First-principles data

compound & space group & case & method & volume [Å³ per atom] & lab value \\
\hline
BaSnAs & P21/m & - & DFT (r2SCAN) & 33 & - \\
L12 Pd3Sn & #221 & - & DFT (LDA) & 15 & volume = 15.61 Å³/atom (diffraction) \\
LaPtSbO6 & P312 & +1.6% biaxial strain in the (0001) plane & MACE-MPA-0 (machine-learned potential) & 14 & - \\
rocksalt lead monoselenide & #225 & biaxially strained by -2.4% in the (110) plane & DFT (PBEsol) & 28 & unstrained PbSe (Fm-3m): volume = 28.71 Å³/atom (diffraction) \\
Ti4Co7Ni & P2/m & at 20 GPa & OFR2 & 11 & - \\
lithium thallium chloride (Li2TlCl3) & #71 & - & hybrid DFT (HSE06) & 23 & - \\
Ba-Zn-In compound Ba2ZnIn & #123 & - & PET-OMat-S (machine-learned potential) & 38 & - \\
strontium scandium aluminum oxide (Sr2ScAlO6) & #225 & - & DFT (r2SCAN) & 12 & - \\
Ta-Ni-Cu compound TaNi4Cu & #216 & - & TM & 12 & - \\
fluorite-type CoSi2 & Fm-3m & +1% biaxial strain in the (111) plane & SCAN+rVV10 & 13 & unstrained CoSi2 (Fm-3m): volume = 12.87 Å³/atom (diffraction) \\
Cd2Mg3S2Te3 & R3m & -1% biaxial strain in the (0001) plane & DFT (PBEsol) & 29 & - \\
tin germanide (SnGe5) & #156 & P = 3 GPa & SevenNet-l3i5 (machine-learned potential) & 24 & - \\